DFT results

Calculations on C40 NbSi2 in P6222 with PET-MAD (a learned potential that was trained on r2SCAN), at its own relaxed structure and not DFT's yield a mean atomic volume of 14.5 Å³/atom. Measurements on it find a volume of 14.60 Å³/atom (diffraction). Calculations on Na in Im-3m with BEEF-vdW yield a mean atomic volume of 36.9 Å³/atom. Experimentally, it has a volume of 37.71 Å³/atom (5 K, diffraction). With optB86b-vdW, we obtain for PbSe2Ta in P-6m2 a mean atomic volume of 24.3 Å³/atom. In experiments on it, the volume is 23.96 Å³/atom (diffraction). With DFT-LDA, we obtain for AlCV2 MAX phase a mean atomic volume of 11.4 Å³/atom. Calculations on brannerite-type MgO6V2 with vdW-DF-cx yield a mean atomic volume of 11.0 Å³/atom. As measured, MgO6V2 (C2/m) has a volume of 11.28 Å³/atom (diffraction). Calculations on TmPt2 in Fd-3m with PBE0 yield a mean atomic volume of 18.2 Å³/atom. Experimentally, it has a volume of 17.97 Å³/atom (diffraction). With GGA-PBE, we obtain for La3Te4 in I-43d a mean atomic volume of 32.5 Å³/atom. In the lab, it shows a volume of 31.88 Å³/atom (diffraction). Calculations on CoP2 in P21/c with revPBE yield a mean atomic volume of 13.3 Å³/atom. Calculations on empressite (AgTe) with r²SCAN yield a mean atomic volume of 26.8 Å³/atom. In the lab, it shows a volume of 25.74 Å³/atom (diffraction). With r2SCAN-L, we obtain for Te3Tl2 in Cc a mean atomic volume of 37.0 Å³/atom. Experiment gives it a volume of 32.91 Å³/atom (diffraction). Calculations on Heusler Ru2TiSn in Fm-3m with r2SCAN+D4 yield a mean atomic volume of 15.2 Å³/atom. Calculations on Ru2Si2U in I4/mmm with rVV10 yield a mean atomic volume of 16.9 Å³/atom. As measured, it has a volume of 16.30 Å³/atom (diffraction). With PBE+D3, we obtain for AgNbO3 in Pbcm a mean atomic volume of 12.3 Å³/atom. In experiments on it, the volume is 12.15 Å³/atom (292 K, diffraction). With HSEsol, we obtain for magnetite (Fe3O4) a mean atomic volume of 10.3 Å³/atom. As measured, Fe3O4 (Fd-3m) has a volume of 10.56 Å³/atom (diffraction). With rVV10, we obtain for γ'-MoC in P63/mmc a mean atomic volume of 10.8 Å³/atom. Calculations on Ni2O4Si spinel with r2SCAN+U, at 300 K with vibrations yield a mean atomic volume of 9.4 Å³/atom. As measured, it has a volume of 9.30 Å³/atom (296 K, diffraction).